Calculations on Zn2SnSiP4 [#82] with DFT-r2SCAN yield a conduction-band effective mass of 0.40 m_0.
With DFT-HSE06, we obtain for SrSbO3 [#12] (on the lattice of SrBiO3) a lowest photon energy hν with α ≥ 10 μm⁻¹ of 2.747 eV, a reflectance R at λ = 589 nm of 18.38 %, a RI at 589 nm of 2.501, an optical extinction coefficient at a wavelength of 589 nm of 0.000, a RI at 193 nm of 2.237 and an optical extinction coefficient at a wavelength of 193 nm of 0.869.
Calculations on AuCuZn2 [Pmmn] (-0.8% biaxial strain in the (001) plane) with PET-OMat-S (machine-learned potential) yield a frequency of the lowest Γ-point optical mode (negative values denote imaginary frequencies) of 60.72 cm⁻¹.
With DFT-HSE06, we obtain for Fe4Co4SiGe3 [P-1] a maximum spin magnetic moment on a single atom of 2.994 μB.
With PET-OMat-S (machine-learned potential), we obtain for MgLaNi2Bi2 [P-3m1] (remark: without LO-TO splitting) a highest-frequency Γ mode without LO–TO splitting of 221 cm⁻¹.
Experiment gives unstrained Ga2Se2Te (I41md) a volume of 28.26 Å³/atom (diffraction). Calculations on Ga2Se2Te [I41md] (-0.5% biaxial strain in the (100) plane) with MACE-MPA-0 (machine-learned potential) yield a cell volume per atom of 29.8 Å^3/atom.
Calculations on Sr2HFBr2 [#115] with MS2 yield a conduction-band effective mass of 0.50 m_0.
With DFT-PBEsol, we obtain for LaCuSO [#160] a ΔHf of -1.80 eV per atom.
With r2SCAN+rVV10, we obtain for Hf3ZnO [#63] (on the lattice of Hf3NiO) an electronic DOS in a window of about ±0.2 eV centered on the Fermi energy of 0.507 states/eV per atom.
With r2SCAN+D3(BJ), we obtain for Hf3TaS2Se4Te2 [P3m1] a ΔHf of -1.17 eV per atom.
Calculations on TiPd2 [#139] with DFT-r2SCAN yield a cell volume per atom of 15.3 Å^3/atom.
With DFT (LDA), we obtain for HfCoPdIn [#215] (remark: doubtful: it includes the strain energy of another functional's geometry) a ΔHf of -0.53 eV per atom.
Calculations on BiCrCl6 [#5] (spins 120° spiral) with r2SCAN+rVV10 yield a total magnetic moment per atom of 0.00 μB/atom.
Calculations on Pb4MgS5 [#79] with DFT-PBEsol yield a ΔHf of -0.70 eV per atom.
With DFT-PBEsol, we obtain for AuNiS2 [#13] an elastic Debye temperature θD of 266.1 K.
With MS-PBEl, we obtain for Pt5Cu [#187] a calculated band-gap energy of 0.00 eV.
Calculations on TiNb2Pt4Al [#166] with DFT-r2SCAN yield a calculated band-gap energy of 0.00 eV.
With r2SCAN+D3(BJ), we obtain for C8H8OSe2 [#2] an orientationally averaged effective hole mass (harmonic average) of 2.228 m_0.
With DFT-PBEsol, we obtain for In8As7Sb [R3] (+1.5% uniaxial strain along [11-20]) a cell volume per atom of 26.4 Å^3/atom.
As measured, Cu2O (Pn-3m) has an electron mass of 0.99 m_e (cuprite, polaron mass, uncorrected). Calculations on cuprite (red copper oxide) with DFT-HSE06 yield a conduction-band effective mass of 0.84 m_0.
With PBEsol+DMFT, we obtain for KMn4As3 [#123] a largest local d moment surviving at long times in the paramagnet of 3.824 μB and a largest instantaneous d-shell magnetic moment of 3.934 μB.
With DFT-r2SCAN, we obtain for Rh2MnIn [#123] an electronic DOS in a window of about ±0.2 eV centered on the Fermi energy of 0.397 states/eV per atom, a mean Fermi velocity ⟨vF⟩ of 4.368 10⁵ m/s, a spin polarization near EF of 39.30 %, a modulus of rigidity (Hill average) of 83.93 GPa, a Young's modulus (Voigt–Reuss–Hill average) of 216.9 GPa and a C11 of 252.7 GPa.
When TaC (Fm-3m) is measured, the volume is 11.04 Å³/atom (diffraction). Calculations on tantalum(IV) carbide [#194] (started as wurtzite) with PET-MAD-S 1.6 (machine-learned potential) yield a cell volume per atom of 13.0 Å^3/atom.
Calculations on IrNiCoCu [#156] with revTPSS yield a total magnetic moment per atom of 0.74 μB/atom.